Computed values

DFT (LDA) gives In2SeI4 (space group I4/mmm, #139) (remark: without LO-TO splitting) a highest optical phonon frequency at Γ of 150 1/cm.
DFT-HSE06 gives ordered Rb0.5K0.5LiTe (space group P4mm, #99) a calculated band gap of 3.15 eV.
PET-OMat-S (machine-learned potential) predicts that PbSnSTe (space group P2/m, #10) has a cell volume per atom of 29.9 Å³/atom.
MACE-MPA-0 (machine-learned potential) gives La3RuSb (space group Pm-3m, #221) a Voigt–Reuss–Hill shear modulus of 22.45 GPa, an E_Hill of 58.94 GPa, a Poisson's ratio ν_H in the Hill approximation of 0.313, a v_L (polycrystal) of 3.518 km s⁻¹, a transverse acoustic velocity v_T in polycrystalline form of 1.837 km s⁻¹ and a θ_D from elastic constants of 192.9 K.
SCAN gives HfW2N3 (space group R32, #155) (remark: doubtful: it includes the strain energy of another functional's geometry) an E_form of -0.78 eV/atom.
DFT-r2SCAN predicts that Sc2SSe2 (space group Immm, #71) (under biaxial strain of +3% in the (001) plane, other dimensions fixed) has a strain energy E_s of 20.58 meV per atom and an average in-plane stress (tensile positive) of 4.548 GPa.
DFT-PBEsol gives TlAu2Sb (space group R-3m) a calculated band gap of 0.00 eV.
HSE12s predicts that ordered Ga0.6In0.4P0.8Sb0.2 (space group Imm2, #44) (using the Ga3In2As4Sb cell parameters) has a calculated direct band gap of 0.399 eV.
PET-OMAD-S (machine-learned potential) gives NbW3CN3 (space group P-6m2, #187) (remark: without LO-TO splitting) a highest optical phonon frequency at Γ of 642 1/cm.
r²SCAN+SOC gives LuPdCuSn (space group F-43m) (on the lattice of ScPdCuSn) a density of electronic states g(E) within roughly 0.2 eV on either side of the Fermi level of 0.293 states/eV per atom and a Fermi-surface average of v_F of 6.683 10⁵ m/s.
G0W0+BSE gives rubidium calcium chloride (space group Pm-3m, #221) a binding energy E_b of the lowest-energy direct exciton of 0.844 eV, a lowest dipole-allowed exciton energy of 7.478 eV and a refractive index at 589 nm including excitonic effects of 1.655.
DFT-HSE06 predicts that Ba2CuAuO4 (space group P4/mmm) (-2% biaxial strain in the (100) plane) (remark: doubtful: the cells may be in different spin or electronic states, so their differences needn't come from the stated change) has a largest atomic spin magnetic moment of 0.154 μ_B and a strain energy E_s of 17.49 meV per atom.
DFT-PBEsol gives KZn4P3 (space group R-3m, #166) a lattice parameter a of 3.987 angstrom, a c of 33.66 angstrom, a crystallographic density D_x of 4.230 g/cm^3 and a mean nearest-neighbor separation of 2.474 angstrom. Measurements on KZn4P3 (R-3m) find a = 4.045, c = 34.184 Å (200 K, diffraction).
DFT-PBEsol predicts that Sc2HfAg (space group P4/mmm) has a C13 of 68.89 GPa, a C33 of 115.0 GPa, a C44 of 58.79 GPa, a Poisson's ratio ν_H in the Hill approximation of 0.289, a v_L (polycrystal) of 4.310 km s⁻¹ and a transverse acoustic velocity v_T in polycrystalline form of 2.348 km s⁻¹.
SevenNet-0 (machine-learned potential) predicts that V3Pb (space group Cmcm, #63) (remark: doubtful) has a cell volume per atom of 16.3 Å³/atom. As measured, V3Pb (Pm-3n) has a volume of 15.04 Å³/atom (diffraction).
r²SCAN+rVV10 predicts that MoFeCoPb (space group F-43m, #216) (using the CrFeCoPb cell parameters) has a density of electronic states g(E) within roughly 0.2 eV on either side of the Fermi level of 0.765 states/eV per atom, a Fermi-surface average of v_F of 2.181 10⁵ m/s, a spin polarization around the Fermi energy of 85.29 % and a largest atomic spin magnetic moment of 1.540 μ_B.